DFT results

PtRu3 (Pm-3m); PET-OMAD-S (machine-learned potential); bulk elastic modulus: 309 GPa
Ga2Au (P4/mmm); PET-OMat-S (machine-learned potential); formation energy from the elements: -0.13 eV atom⁻¹
InSbNi2O6 (R3), -2% biaxial strain in the (0001) plane; GGA-PBEsol; cell volume per atom: 10.7 Å³ per atom
GeTiO3 (R-3), -2% biaxial strain in the (0001) plane; vdW-DF2; CBM effective mass: 1.56 mₑ
TiZrSr2O6 (P4mm); GGA-PBEsol (remark: without LO-TO splitting); top zone-centre optical mode: 810 cm⁻¹
Al4P2AsSb (Pmm2); SevenNet-l3i5 (machine-learned potential); lowest zone-center optical phonon frequency (negative if imaginary): 73.63 cm⁻¹
Co4Ru2MoW (Amm2), +3% biaxial strain in the (001) plane; WC; calculated electronic band gap: 0.00 eV
wurtzite InN (P63mc), +1.5% biaxial strain in the (0001) plane; LAK; strain energy: 5.086 meV per atom; avg. in-plane stress (+ = tension): 3.494 GPa
GaIn2SeS3 (P3m1), +1.5% uniaxial strain along [11-20]; r2SCAN+D3(BJ); avg. transverse strain εT: -0.706 %
AlB4N5 (R3m); GFN1-xTB (tight binding); G_VRH: 211.0 GPa; Hill-averaged Young's modulus: 510.2 GPa; C11: 613.0 GPa; C12: 134.8 GPa; C13: 120.1 GPa
lonsdaleite (C), -4.5% biaxial strain in the (10-10) plane; AIREBO (force field); strain energy: 110.5 meV per atom; avg. in-plane stress (+ = tension): -77.83 GPa
NaAsF4 (Cmmm); GGA-PBEsol; cell volume per atom: 14.4 Å³ per atom
WSeTe, sheet; HSE06@PBE (remark: doubtful); VBM depth below vacuum: 4.71 eV
Hg2STe (P3m1), on the lattice of Cd2STe; MACE-MPA-0 (machine-learned potential); lowest zone-center optical phonon frequency (negative if imaginary): 24.75 cm⁻¹
Zn2La (P6/mmm), at 4 GPa; SCAN; N(E) within ~0.2 eV of EF: 0.661 states/eV per atom; mean Fermi velocity ⟨vF⟩: 4.864 10⁵ m/s
PbGeSiO6 (P2); SCAN; CBM effective mass: 0.71 mₑ
SnGeO2 (Cm); HSE06@PBE; calculated electronic band gap: 2.37 eV
Al2Zn2S5 (P-3m1); PET-OMat-S+D3(BJ) (machine-learned potential); formation energy from the elements: -0.91 eV atom⁻¹
ZrSi2O6 (C222); MACE-MPA-0+D3(BJ) (machine-learned potential); formation energy from the elements: -3.00 eV atom⁻¹
cubic TiSrO3, -1% biaxial strain in the (111) plane; PET-MAD-S 1.6 (machine-learned potential); cell volume per atom: 11.8 Å³ per atom [measured: unstrained TiSrO3 (Pm-3m): volume 11.91 Å³/atom (diffraction)]
YFeO3 (P63/mmc), spins alternating (0001) planes; r²SCAN; net magnetic moment μ: 0.00 μB/atom
In2AuSb2 (P-1), -0.75% biaxial strain in the (001) plane; GGA-PBEsol; maximum first-shell bond length around indium: 3.741 Å; strain perpendicular to the (001) plane: 0.517 %
SnSeClI (Cm); PBE+D3(BJ); formation energy from the elements: -0.44 eV atom⁻¹
FeBiO3 (R3m), at 2.5 GPa; GGA-PBEsol (remark: doubtful); N(E) within ~0.2 eV of EF: 0.584 states/eV per atom; highest spin moment of any atom: 2.395 Bohr magnetons [measured: FeBiO3 (R3c): ordered moment 3.9 μB (for Fe, give or take 0.2, including the spin that spreads onto neighbouring oxygen, at 5 K, by inelastic neutron scattering, on a single crystal)]